hybrid DFT (HSE06) predicts that ordered GeSe₀.₇₅S₀.₂₅ in Pmn2₁ has an average volume per atom of 22.8 Å^3/atom.
hybrid DFT (HSE06) predicts that Ca2TaVO6 in P21/c has a largest atomic magnetic moment of 1.52 μ_B, a μ_0M_s of 0.00 T and a min(E_non-FM) − EFM of -5 meV per magnetic atom.
r2SCAN+rVV10 with independent particles and HSE06's gap, at 589 nm gives BiMgCaI in P3̄m1 (gap: HSE06, wavelength: 589, thickness: 500) a sub-direct-gap refractive index n(589 nm) of 3.11 and a birefringence at 589 nm (if below the direct band gap) of 0.211.
hybrid DFT (HSE06) gives GaAlSeS2 in P3c1 a calculated band gap Eg of 3.40 eV.
DFT (r2SCAN) gives Mo₄Zr₃Hf₃N₆S₈Br₄F₂ in R3 an average volume per atom of 19.2 Å^3/atom.
HSE06 with spin-orbit coupling gives LiAgCdGeS4 in I-4 a minimum direct gap minus fundamental gap from HSE06 with spin-orbit coupling of 0.06 eV and a HSE06 band gap reduction due to spin-orbit coupling of 0.01 eV.
G0W0 with spin-orbit coupling gives zinc-blende cadmium sulfide in F4̄3m a calculated band gap Eg of 2.31 eV. Experiment gives it a band gap of 2.42 eV (sphalerite, 298 K).
r2SCAN+rVV10 predicts that ordered Hf₀.₅Zr₀.₅Se₂ in P3̄m1 has a G of 24 GPa and a Young's modulus E of 59 GPa.
r2SCAN+rVV10 predicts that a (101̄0)-oriented surface of AlGa₅Sb₅As in P3m1 has a γ_surf of 0.61 J/m^2.
r2SCAN+rVV10 predicts that Ba₃O₁₄ in C2/m has an average volume per atom of 15.0 Å^3/atom.
DFT (r2SCAN) predicts that ZnMg₂ in Ibam has an average volume per atom of 19.3 Å^3/atom.
the study of doping limits (r2SCAN, against HSE06's band edges) gives GaCu₃Cs₂S₄ in Ibam an n-type doping limit below the CBM of 1.77 eV.
r2SCAN+rVV10 gives GdNaCs₂H₄F₂ in I4/mmm a K0 of 25 GPa.
DFT (r2SCAN) predicts that SrKSiTe₃ in Cmce has a magnetization M of 0.00 μB/atom.
r2SCAN+U (on a learned potential's structures, which DFT didn't relax again where its forces were small, with any size correction from that potential's own relaxations) predicts that Na2MoO4 in Fd-3m (ion: H, by: interstitial, directions: 3) has a 3D percolation barrier for interstitial H migration of 0.2 eV.
r2SCAN+rVV10 gives copper indium diselenide in C2/m an average volume per atom of 23.5 Å^3/atom. In the lab, CuInSe2 (I-42d) shows a volume of 24.30 Å³/atom (293 K, diffraction).